Calculated properties

crystal; space group; case; experimental value; functional; remark; result
orthorhombic Ti3Po2O10; Pbcn; -; -; r2SCAN; -; formation energy from the elements -2.42 eV atom⁻¹
rhombohedral NiCr(BO3)2; R-3; -; -; r2SCAN+U; -; average volume per atom 8.6 A^3/atom
Rb2Si4O9; P63/m; -; -; r2SCAN; -; compression modulus 101 GPa
monoclinic La3BiO3; C2/c; temperature: 300; -; Boltzmann equation in r2SCAN; -; mean fractional phonon linewidth ⟨Γ/ω⟩ at room temperature from r²SCAN 1.7 %
V2O5; Ama2; -; V2O5 (Pmmn): smallest direct gap 2.3 eV (powder, diffuse reflectance), density 3.32 g/cm³ (293 K); HSE06; -; "theoretical smallest direct band-gap energy Eg,dir 2.65 eV; crystallographic density Dx 2.39 g/cc; energy relative to competing phases -38 meV atom⁻¹"
Al5O3N3; Pmm2; -; -; r2SCAN; -; "lattice thermal conductivity along the a axis at room temperature from the Boltzmann transport equation with r2SCAN 142.96 W m-1 K-1; phonon thermal conductivity along b at room temperature from r²SCAN Boltzmann transport calculations 36.08 W m-1 K-1; phonon thermal conductivity along the c axis at room temperature from r2SCAN Boltzmann transport calculations 64.33 W m-1 K-1; phonon MFP at 50% of cumulative κL at room temperature from the Boltzmann transport equation with r2SCAN 120.6 nm; direction-averaged phonon thermal conductivity of the isotopically pure crystal at room temperature from the Boltzmann transport equation with r2SCAN 81.36 W m-1 K-1; four-phonon contribution to the total scattering rate of heat-carrying phonons at room temperature (BTE, r2SCAN) 5.1 %"
(111) tetragonal TiOsIr2 surface; P4/mmm; -; -; r2SCAN; -; surface energy 2.60 J m-2
MgW6O12; R-3; -; -; r2SCAN; -; "modulus of elasticity in shear 86 GPa; Young's modulus 211 GPa"
tetragonal BeGeP2; P-4m2; -; -; r2SCAN; -; "crystallographic density Dx 3.41 g/cc; energy relative to competing phases -38 meV atom⁻¹; cohesive energy 3.95 eV atom⁻¹"
triclinic MnAlF6; P-1; -; -; r2SCAN+U; the magnetic order is undecided; total magnetic moment per atom 0.50 μB per atom
LiScAu; Cmcm; (011) surface; -; r2SCAN+rVV10; -; surface energy 1.26 J m-2
hexagonal YCl2; P63/mmc; -; -; PBEsol; the magnetic order is undecided; "maximum local moment m_max 0.31 μB; magnetisation μ0M 0.00 T; spin polarization ratio at the Fermi energy (absolute value) 0.00 %; FM stabilisation energy against the most favourable competing order -3 meV per magnetic atom"
orthorhombic ZnAl3As3S; Pmn21; -; -; HSEsol, of the electrons alone, at long wavelengths; -; "birefringence Δn 0.067; refractive index 2.754"
orthorhombic ZrCu6Ga6; Immm; -; -; r2SCAN; -; total magnetic moment per atom 0.00 μB per atom
trigonal NaLu6Sn2N9; P-31m; -; -; r2SCAN+rVV10; -; "modulus of elasticity in shear 128 GPa; Young's modulus 311 GPa"
triclinic AgCuF5; P-1; -; -; r2SCAN; -; "maximum local moment m_max 1.05 μB; magnetisation μ0M 0.00 T; FM stabilisation energy against the most favourable competing order -116.1 meV per magnetic atom"